Simulation summary

tetragonal ScAuAg (No. 107) by LAK -> density of states within about 0.4 eV of the Fermi level 0.343 states/eV per atom
LiLaS2 (P-3m1) by SevenNet-0 (machine-learned potential) -> energy of formation -1.8 eV/atom
tetragonal Ag2AlBS4 (No. 82), -1.5% biaxial strain parallel to (001) by PBEsol0 -> calculated band gap 3.9 eV
monoclinic Fe2Pt3Ni (No. 12) by SOGGA11 -> volume 14 Å³/atom
Na2CdOTe (P4/mmm) by vdW-DF2 -> volume 21 Å³/atom
KLiTe (P63/mmc) by PET-OMAD-S (machine-learned potential) -> volume 30 Å³/atom; vs measured: KLiTe (P4/nmm): volume = 30.12 Å³/atom (diffraction)
D022 tantalum trialuminide (No. 139), -1.5% biaxial strain parallel to (100) by PBEsol -> volume 15 Å³/atom; vs measured: unstrained TaAl3 (I4/mmm): volume = 15.75 Å³/atom (293 K, diffraction)
PtInSn (F-43m) by PBEsol (remark: doubtful) -> density of states within about 0.4 eV of the Fermi level 0.347 states/eV per atom, energy of mixing from PtSn2 and PtIn2 in the Fm-3m structure -29.09 meV/atom
orthorhombic Ag8CuNi (No. 65) by EAM (force field) -> shear modulus (Hill average) 33.91 GPa, Young's modulus (Hill average) 92.29 GPa, highest zone-centre vibration of the computed cell 197.2 cm⁻¹, energy of mixing from Ag4Cu and Ag4Ni in the I4/mmm structure 0.713 meV/atom, Poisson's ratio (Hill average) 0.361, longitudinal speed of sound in a polycrystal 3.927 km/s
PdIn (Pm-3m), +2.25% uniaxial strain along [111] by MACE-MPA-0 (machine-learned potential) (remark: without LO-TO splitting) -> top optical phonon 135 cm-1
tetragonal aluminum antimonide (No. 136) by evGW0@r²SCAN -> calculated band gap 1.5 eV; vs measured: AlSb (zincblende, F-43m): band gap = 1.62 eV
hexagonal niobium monotelluride (No. 187) by r2SCAN -> volume 22 Å³/atom
rhombohedral barium zincate (No. 166), at 1 GPa by PBEsol (remark: without LO-TO splitting) -> top optical phonon 754 cm-1
hexagonal RuRh (No. 187) by OFR2 -> density of states within about 0.2 eV of the Fermi level 1.086 states/eV per atom, mean Fermi velocity 4.643 10⁵ m/s
CuAu-ordered Ga0.5Al0.5As by LDA -> volume 22 Å³/atom
hexagonal Nb5CN4 (No. 187) by MACE-MPA-0 (machine-learned potential) -> shear modulus (Hill average) 140.2 GPa, Young's modulus (Hill average) 372.4 GPa, elastic constant C11 579.4 GPa, elastic constant C12 264.0 GPa, elastic constant C13 221.1 GPa, elastic constant C33 673.7 GPa